Compound  Symmetry  Method  Result  observed
BiI  F-43m  DFT-LDA  cell volume per atom 50 Å³/atom  BiI (C2/m): volume = 39.78 Å³/atom (diffraction)
Pd2B  I4/mcm  DFT (PBE)  average DOS within approximately ±0.2 eV of the Fermi level 0.398 states/eV per atom  -